Simulation summary

BiBa4SbO8 (space group Cmmm) by GW (G0W0 from r2SCAN) -> theoretical band gap 3.0 eV
Hf7ZrAl4 (space group Cm) by HISS -> theoretical band gap 0.0 eV
kotulskite (PdTe) (space group P63/mmc), +2.4% biaxial strain in the (10-10) plane by r2SCAN meta-GGA -> lattice constant c 5.874 Å, density 8.795 g/cm³, mean distance to the nearest neighbour 2.775 Å, shortest distance from Te to its first shell of neighbours 2.775 Å, longest distance from Te to its first shell of neighbours 2.843 Å, strain normal to the (10-10) plane -3.081 %; vs experimental value: unstrained PdTe (NiAs type, P63/mmc): c = 5.663 Å; unstrained PdTe (kotulskite, nickeline type, P63/mmc): density = 9.18 g/cm³
YScAlN3 (space group P3m1) by DFT (PBEsol) -> formation energy -1.6 eV/atom
FeInCaF6 (space group P3m1) by r2SCAN+rVV10 -> formation energy -2.9 eV/atom
KSrRhH6 (space group F-43m), +3% biaxial strain in the (110) plane by DFT (PBEsol) -> volume 13 Å³/atom
dilithium oxide (space group P4_2/mnm), -0.75% axial strain in the [100] direction by rigid-ion Morse (force field) -> volume 10 Å³/atom; vs experimental value: unstrained Li2O (Fm-3m): volume = 8.22 Å³/atom (diffraction)
InSiCN (space group P3m1) by PBEsol+D3 (remark: doubtful: it includes the strain energy of another functional's geometry) -> formation energy -0.2 eV/atom